{"formula": "tetragonal HfRuN", "sg": "P4/nmm", "xc": "DFT-PBEsol", "minimum optical phonon frequency ω_min at the Γ point (imaginary modes negative) [cm-1]": 118.7}
{"formula": "MgAl2Se4", "sg": "R-3m", "xc": "r2SCAN+D3(BJ)", "remark": "without LO-TO splitting", "maximum zone-center phonon frequency (no LO-TO splitting) [cm-1]": 483}
{"formula": "Mo2GeSi3", "sg": "P4/nmm", "xc": "AM05", "density of states N(E) averaged over approximately EF ± 0.4 eV [states/eV per atom]": 0.145}
{"formula": "orthorhombic Ca2PtO4", "sg": "Imma", "xc": "DFT-HSE06", "calculated minimum direct band gap [eV]": 2.879}
{"formula": "tetragonal HfTiN2O", "sg": "I4mm", "case": "biaxial ε∥ = -1.6%, (110) plane", "xc": "BLYP+U", "strain energy [meV/atom]": 9.207, "average in-plane normal stress (+ tensile, − compressive) [GPa]": -5.725}
{"formula": "monoclinic CdZn3Te4", "sg": "Pm", "case": "using the MgZn3Te4 cell parameters", "xc": "DFT-r2SCAN", "mean nearest-neighbour distance [Å]": 2.659, "⟨dNN⟩ (Cd site, 4-fold coordination) [Å]": 2.793}
{"formula": "tetragonal Ca3STe2", "sg": "I4/mmm", "xc": "DFT-PBEsol", "hole effective mass mh* harmonically averaged over directions [m_0]": 0.314, "G_Hill [GPa]": 28.99, "Young's modulus E in the Hill approximation [GPa]": 71.41, "C11 [GPa]": 80.26, "C12 [GPa]": 35.22}
{"formula": "rhombohedral KNa4Cl5", "sg": "R-3m", "xc": "DFT-HSE06", "cell parameter a [Å]": 4.084, "c-axis lattice parameter [Å]": 50.41, "density [g cm⁻³]": 2.109, "mean nearest-neighbour distance [Å]": 2.874}
{"formula": "hexagonal Au3Ag2In", "sg": "P-6m2", "xc": "DFT-HSE06", "density of states N(E) averaged over approximately EF ± 0.2 eV [states/eV per atom]": 0.226}
{"formula": "rhombohedral SbGaF6", "sg": "R-3", "xc": "DFT-HSE06", "formation enthalpy [eV atom⁻¹]": -2.51}
{"formula": "orthorhombic CsCuCdSe2", "sg": "Cmme", "xc": "DFT-r2SCAN", "ε∞ (isotropic average)": 4.951, "static refractive index n(0) averaged over directions": 2.225}
{"formula": "trigonal HfNbRuN3", "sg": "P312", "xc": "r2SCAN+rVV10", "density of states N(E) averaged over approximately EF ± 0.4 eV [states/eV per atom]": 0.519}
{"formula": "tetragonal Mg4RhCu", "sg": "I422", "xc": "DFT-PBEsol", "density of states N(E) averaged over approximately EF ± 0.2 eV [states/eV per atom]": 0.240, "G_Hill [GPa]": 35.55, "Young's modulus E in the Hill approximation [GPa]": 90.59, "C11 [GPa]": 98.48, "C12 [GPa]": 61.86, "C13 [GPa]": 39.21}
{"formula": "HfZrRh2As2", "sg": "R3m", "xc": "GW (G0W0@r2SCAN)", "calculated minimum direct band gap [eV]": 1.336}
{"formula": "trigonal SrMg2N2", "sg": "P-3m1", "case": "[1-100] axis strained uniaxially by +0.75%", "xc": "DFT-r2SCAN", "cell parameter a [Å]": 3.629, "c-axis lattice parameter [Å]": 6.338, "density [g cm⁻³]": 3.790, "mean nearest-neighbour distance [Å]": 2.278, "minimum distance from N to its nearest neighbors [Å]": 2.162, "maximum first-shell N–neighbour separation r_max [Å]": 2.212, "expt.": "unstrained SrMg2N2 (P-3m1): a = 3.622, c = 6.359 Å"}
{"formula": "FePtNi", "sg": "I4mm", "case": "+1.6% biaxial strain in the (110) plane", "xc": "DFT-r2SCAN", "minimum optical phonon frequency ω_min at the Γ point (imaginary modes negative) [cm-1]": 113.3}
{"formula": "rhombohedral NiPtF6", "sg": "R-3", "xc": "DFT-HSE06", "remark": "doubtful: the cell and its end members may not have kept one structure", "PtF3–NiF3 mixing energy (R-3c endmembers as reference) [meV/atom]": -377.0}
{"formula": "monoclinic Nb8Ta3W", "sg": "C2/m", "xc": "SevenNet-l3i5 (machine-learned potential)", "G_Hill [GPa]": 21.52, "Young's modulus E in the Hill approximation [GPa]": 62.24, "highest zone-center phonon frequency of the computed cell [cm-1]": 208.7, "Nb2W–Nb2Ta mixing energy (I4/mmm endmembers as reference) [meV/atom]": 7.457, "Poisson's ratio (Voigt–Reuss–Hill average)": 0.446, "isotropic aggregate VP [km s⁻¹]": 4.449}
{"formula": "monoclinic Mg2Sc2MoWO8", "sg": "C2/m", "case": "pressurized to 10 GPa", "xc": "DFT-HSE06", "remark": "not the ground state", "minimum optical phonon frequency ω_min at the Γ point (imaginary modes negative) [cm-1]": -255.8}
{"formula": "trigonal B2Al4P5As", "sg": "P3m1", "case": "biaxial ε∥ = +1.5%, (0001) plane", "xc": "DFT-PBEsol", "volume [Å³ per atom]": 18.2}
{"formula": "orthorhombic Ta3Mo", "sg": "Cmcm", "xc": "DFT-PBEsol", "volume [Å³ per atom]": 17.0}
{"formula": "orthorhombic In3AlNAs3", "sg": "Pmm2", "case": "pressurized to 2 GPa", "xc": "PET-OMat-S (machine-learned potential)", "remark": "without LO-TO splitting", "maximum zone-center phonon frequency (no LO-TO splitting) [cm-1]": 411}
{"formula": "cubic Mg2AuRh", "sg": "Fm-3m", "xc": "DFT-r2SCAN", "density [g cm⁻³]": 9.153, "mean nearest-neighbour distance [Å]": 2.738, "cell parameter a [Å]": 6.324, "⟨dNN⟩ (Rh site, 8-fold coordination) [Å]": 2.738}
{"formula": "Zr2RuGe", "sg": "P21/m", "xc": "DFT-r2SCAN", "⟨dNN⟩ (Ru site, 9-fold coordination) [Å]": 2.776}
{"formula": "HfCuSn", "sg": "F-43m", "xc": "DFT (LDA)", "formation enthalpy [eV atom⁻¹]": -0.21}
{"formula": "tetragonal AgO", "sg": "P42/mmc", "xc": "BEEF-vdW", "remark": "without LO-TO splitting", "maximum zone-center phonon frequency (no LO-TO splitting) [cm-1]": 427}
{"formula": "CdSiBi2", "sg": "I-42d", "case": "+1% uniaxial strain along [100]", "xc": "PET-OMat-S (machine-learned potential)", "volume [Å³ per atom]": 35.2}
{"formula": "tetragonal Rb2CdF2I2", "sg": "I4/mmm", "case": "biaxial ε∥ = -1%, (001) plane", "xc": "DFT-r2SCAN", "calculated minimum direct band gap [eV]": 3.042}
{"formula": "Mg3HgSe2Te2", "sg": "P3m1", "xc": "DFT-r2SCAN", "calculated band gap Eg [eV]": 1.12}
{"formula": "MgZn5Se4Te2", "sg": "P3m1", "xc": "SCAN0", "calculated minimum direct band gap [eV]": 2.508}
{"formula": "Pb2ScTaO6", "sg": "P4/mmm", "xc": "HLE17", "remark": "doubtful", "conduction-band effective mass [m_0]": 0.51}
{"formula": "KLiI2", "sg": "Cmcm", "xc": "DFT-PBEsol", "calculated band gap Eg [eV]": 3.76}